[r2SCAN] Co3Ga2Ge2 in #71 (remark: without LO-TO splitting): highest Γ-point phonon frequency = 292 cm-1
[MACE-MPA-0 (machine-learned potential)] double perovskite Ba2MgMoO6: volume = 13.8 A^3/atom
[HSE06] Ta2Nb2AsN3 in Pmm2: volume = 12.2 A^3/atom
[r2SCAN] Cs2Pb2O3 in #166: me* = 0.34 m_e
[r2SCAN] zinc telluride, [001], [110] shear strain component = +3%: mean nearest-neighbour (NN) spacing = 2.634 angstrom, min. Zn–1NN distance = 2.634 angstrom, d_max from Zn to its first coordination shell = 2.661 angstrom
[r2SCAN] LaZnSbN in R3m: formation enthalpy = -0.85 eV per atom
[HSE06] Pb4SnSe5 in #166: volume = 29.0 A^3/atom
[vdW-DF3-opt2] ZrTiW in #74 (remark: doubtful: it includes the strain energy of another functional's geometry): formation enthalpy = -0.03 eV per atom
[r2SCAN] TiW3 in #10: a = 2.770 angstrom, unit cell dimension b = 4.465 angstrom, cell length c = 5.218 angstrom, ρ = 15.69 g/cm^3, mean nearest-neighbour (NN) spacing = 2.704 angstrom, cell angle beta (conventional cell) = 100.6 degrees
[PBEsol] Na2AgCl3 in #71, -2% biaxial strain parallel to (001): volume = 20.9 A^3/atom
[rVV10] Hf2PTe2 in #166, in the Hf2PSe2 lattice: minimum optical phonon frequency ω_min at the Γ point (imaginary modes negative) = 79.96 cm-1
[SevenNet-l3i5 (machine-learned potential)] Pt3AuInSn in #156: elastic stiffness constant C11 = 165.0 GPa, elastic stiffness constant C12 = 161.3 GPa, elastic stiffness constant C13 = 133.4 GPa, elastic stiffness constant C33 = 207.3 GPa, elastic stiffness constant C44 = 3.88 GPa
[PBEsol] Ca2SnSe3 in P-3m1: elastic stiffness constant C13 = 38.82 GPa, elastic stiffness constant C33 = 86.79 GPa, elastic stiffness constant C44 = 43.81 GPa, Poisson's ratio νH in the Hill approximation = 0.251, longitudinal wave speed cL in a polycrystal = 4.521 km s⁻¹, shear sound speed (polycrystalline) = 2.608 km s⁻¹
[r2SCAN] AcAgOTe in #129: calculated minimum direct band gap = 1.816 eV
[HSE06] Ca3As2P in #189, ε = +1.5% along [0001], all other strain components zero (remark: without LO-TO splitting): highest Γ-point phonon frequency = 406 cm-1
[r2SCAN+rVV10] Mo2SSe2Te in #156 (remark: without LO-TO splitting): highest Γ-point phonon frequency = 365 cm-1
[PET-MAD-S 1.6 (machine-learned potential)] Li2CuBiS4 in #121: Voigt–Reuss–Hill shear modulus = 17.79 GPa, isotropic Young's modulus in the Voigt–Reuss–Hill (VRH) scheme = 46.93 GPa, elastic stiffness constant C11 = 60.03 GPa, elastic stiffness constant C12 = 41.80 GPa, elastic stiffness constant C13 = 33.26 GPa, elastic stiffness constant C33 = 54.67 GPa
[PET-OMAD-S (machine-learned potential)] RbInS2 in I-4m2: volume = 26.9 A^3/atom [experiment: RbInS2 (C2/c): volume 29.33 Å³/atom (diffraction)]
[MACE-MPA-0 (machine-learned potential)] ScZn3GaS6 in #160: elastic stiffness constant C44 = 22.09 GPa, Poisson's ratio νH in the Hill approximation = 0.314, longitudinal wave speed cL in a polycrystal = 5.152 km s⁻¹, shear sound speed (polycrystalline) = 2.683 km s⁻¹, Debye temperature from elastic constants = 324.6 K
[r2SCAN+D3(BJ)] HfSn3SSe7 in #156: hole effective mass (harmonic mean over directions) = 0.310 m_e
[r2SCAN] Hf2Si3C4Ge in #160, external pressure of 6 GPa (remark: doubtful: two programs disagree under PBEsol): cell length c = 42.17 angstrom
[PBEsol] hexagonal diamond silicon in #194, uniaxial strain ε = +1% along [0001]: minimum optical phonon frequency ω_min at the Γ point (imaginary modes negative) = 98.26 cm-1, directionally averaged lattice thermal conductivity κL at room temperature = 100.0 W/m-K, κ_lat ⊥ c at room temperature = 103.7 W/m-K, c-axis κ_lat at room temperature = 92.81 W/m-K, Tr(κL)/3 at room temperature with zero isotopic mass variance = 104.8 W/m-K [experiment: unstrained Si (diamond cubic, Fd-3m): thermal conductivity 150 W/(m K) (300 K); unstrained Si (diamond, Fd-3m): thermal conductivity 1.5 W/(cm K); unstrained Si (fcc, Fd-3m): thermal conductivity 148 W/(m K) (298 K)]
[PBEsol] TiGeO4 in #65, external pressure of 15 GPa: volume = 9.4 A^3/atom
[PBEsol] SbGa4As5 in R3m: volume = 24.5 A^3/atom
[WC] Ta3Pt in #223: volume = 17.0 A^3/atom
[PET-OMAD-S (machine-learned potential)] Ta3Mo5 in #115: elastic stiffness constant C44 = 63.11 GPa, Poisson's ratio νH in the Hill approximation = 0.352, longitudinal wave speed cL in a polycrystal = 5.024 km s⁻¹, shear sound speed (polycrystalline) = 2.401 km s⁻¹, Debye temperature from elastic constants = 318.6 K
[PBEsol+SOC] Ir2RhAl3 in #65, -1% biaxial strain parallel to (001) (remark: doubtful: the average over energy may be far from the value at the Fermi level itself, and can even change the other way): DOS near EF (about ±0.2 eV) = 0.302 states/eV per atom
[PBEsol+SOC] Ti3Zn2Si in #123, in the Ti3Zn2Ga lattice: calculated VBM–CBM gap = 0.00 eV
[HSE06] Ti2WIn in #123, ε = +3% along [110], all other strain components zero (remark: without LO-TO splitting): highest Γ-point phonon frequency = 304 cm-1
[PET-MAD-S 1.6+D3(BJ) (machine-learned potential)] MgCu2SiSeTe3 in Cm: minimum optical phonon frequency ω_min at the Γ point (imaginary modes negative) = 52.34 cm-1
[vdW-DF] Cs3KLi2P2 in #6: calculated minimum direct band gap = 0.904 eV
[HSE06] CdZn3TeSSe2 in #38 (remark: doubtful: it includes the strain energy of another functional's geometry): formation enthalpy = -0.71 eV per atom